DFT results

Within LDA, cubic Si4Ge3C [P-43m, cubic] (uniaxially strained by -1.5% along [111]) is found to have a density of states at the Fermi level of 0.062 states/eV per atom.

cubic RuCoZnSi [F-43m, cubic] (at a pressure of 6 GPa) was studied in PW91, where its density of states at the Fermi level equals 1.180 states/eV per atom, its mean Fermi velocity equals 3.270 10⁵ m/s, its spin polarisation near the Fermi level equals -48.65 % and its largest spin moment on one atom equals 0.912 μB.

Within optB88-vdW, monoclinic PtPdCo2Si4 [Pm, monoclinic] (uniaxially strained by -3% along [010]) is found to have a density of states at the Fermi level of 0.302 states/eV per atom.

Within PBE, monoclinic TiSSe [C2/m, monoclinic] is found to have a density of states at the Fermi level of 0.206 states/eV per atom.

Within PW91, Cu7Zn [P2/m] is found to have a density of states at the Fermi level of 0.288 states/eV per atom.

Within PBEsol, orthorhombic HfZrN [Cmmm, orthorhombic] ((100) in-plane biaxial strain of -2.4%, no out-of-plane cell relaxation) is found to have a density of states at the Fermi level of 0.469 states/eV per atom, an energy relative to the unstrained cell of 29.78 meV/atom and a mean in-plane stress, positive in tension of -13.46 GPa.

rock-salt TaC [Fm-3m] was studied in PBE, where its density of states at the Fermi level equals 0.328 states/eV per atom and its mean Fermi velocity equals 9.517 10⁵ m/s.

Within PBE+D3(BJ), NiAs-type AlP [P63/mmc] is found to have a density of states at the Fermi level of 0.163 states/eV per atom, a mean Fermi velocity of 5.945 10⁵ m/s and an energy relative to the wurtzite structure of 166.9 meV/atom.

Within LDA, AuAg2 [P-3m1] is found to have a density of states at the Fermi level of 0.259 states/eV per atom and a mean Fermi velocity of 13.18 10⁵ m/s.

Ca2TiRuO6 [I4/m] was studied in r²SCAN, where its density of states at the Fermi level equals 0.247 states/eV per atom, its spin polarisation near the Fermi level equals -100 % and its largest spin moment on one atom equals 1.118 μB.

Within LDA, trigonal WTiN2 [P3m1, trigonal] (at the lattice parameters of WMoN2) is found to have a density of states at the Fermi level of 0.525 states/eV per atom.

cubic GeSb [Fm-3m, cubic] was studied in PBE (remark: doubtful), where its density of states at the Fermi level equals 0.536 states/eV per atom.

Within SCAN, tetragonal Mn2FeCo [P4/mmm, tetragonal] (uniaxially strained by -1% along [001]) is found to have a density of states at the Fermi level of 0.453 states/eV per atom, a mean Fermi velocity of 3.539 10⁵ m/s, a spin polarisation near the Fermi level of 68.95 % and a largest spin moment on one atom of 2.971 μB.

rock-salt CdTe [Fm-3m] (+1% biaxial strain in the (001) plane, other dimensions held) was studied in PBEsol (remark: doubtful), where its density of states at the Fermi level equals 0.503 states/eV per atom.

Within PBEsol, B1 TbAs ((001) in-plane biaxial strain of -2.25%, no out-of-plane cell relaxation) is found to have a density of states at the Fermi level of 2.723 states/eV per atom, a mean Fermi velocity of 0.535 10⁵ m/s, a spin polarisation near the Fermi level of -94.96 %, a largest spin moment on one atom of 5.816 μB, an energy relative to the unstrained cell of 17.39 meV/atom and a mean in-plane stress, positive in tension of -5.229 GPa. Measurements on unstrained TbAs (Fm-3m) find an ordered moment of 7.7 μB (for Tb, at a low temperature, by neutron diffraction).

Within PBE, monoclinic PbSi2 [C2/m, monoclinic] (at the lattice parameters of SnSi2) is found to have a density of states at the Fermi level of 0.054 states/eV per atom.

Within LDA, trigonal Mn2PI [P3m1, trigonal] is found to have a density of states at the Fermi level of 0.594 states/eV per atom, a mean Fermi velocity of 1.706 10⁵ m/s and a largest spin moment on one atom of 3.476 μB.

KLaRuO4 [I4mm] was studied in PBE, where its density of states at the Fermi level equals 0.618 states/eV per atom.

Within PBE, FeCo2Ni3 [C2/m] is found to have a density of states at the Fermi level of 1.041 states/eV per atom, a spin polarisation near the Fermi level of -72.39 % and a largest spin moment on one atom of 2.656 μB.

YHfZr3AlN2 [P3m1] (at 10 GPa) was studied in optB88-vdW, where its density of states at the Fermi level equals 0.542 states/eV per atom.

orthorhombic Fe3Cu4In [Pmmm, orthorhombic] (at the lattice parameters of Fe3Rh4In) was studied in PBEsol, where its density of states at the Fermi level equals 0.883 states/eV per atom, its spin polarisation near the Fermi level equals -62.94 % and its largest spin moment on one atom equals 2.820 μB.

cubic Lu3ScAg4 [Im-3m, cubic] was studied in vdW-DF2, where its density of states at the Fermi level equals 0.642 states/eV per atom.

Within PBEsol, CoNi2Si6 [Immm] (+0.75% biaxial strain in the (001) plane) is found to have a density of states at the Fermi level of 0.148 states/eV per atom, an energy relative to the unstrained cell of 1.377 meV/atom and a mean in-plane stress, positive in tension of 2.362 GPa.

Within PBEsol, Hg2TeS [R-3m] (on the lattice of Pb2TeS) is found to have a density of states at the Fermi level of 0.782 states/eV per atom.